Computed values

## C₄H₉NO₂Se (space group P-1), ε_[010] = +1%, uniaxial
DD-r2SCANH results
calculated smallest direct gap: 6.947 eV

## Rb₂Ag₂SnSe₄ (space group C222)
HSE06 results
calculated smallest direct gap: 1.848 eV
median energy of the optical transitions: 6.268 eV

## ZnIn₂SnN₄ (space group Pm)
HSEsol results
calculated smallest direct gap: 0.518 eV

## Ba₂Bi₂O₅ (space group P2₁/c), ε_[010] = -0.75%, uniaxial
r2SCANh results
calculated smallest direct gap: 3.002 eV

## BaAl₂ZrO₆ (space group P2₁/c)
PBEsol results
calculated smallest direct gap: 3.976 eV

## wurtzite InP (space group P63mc)
HSE06 results
calculated smallest direct gap: 1.474 eV
experiment: InP (P63mc): band gap 1.42 eV (nanostructure, 300 K, photoluminescence)

## S (space group Pnnm), +2.4% biaxial strain in the (010) plane
HSE06+D3(BJ) results
calculated smallest direct gap: 3.392 eV

## Al2In6P2Sb5As (space group Cm)
M06-SX results
calculated smallest direct gap: 0.711 eV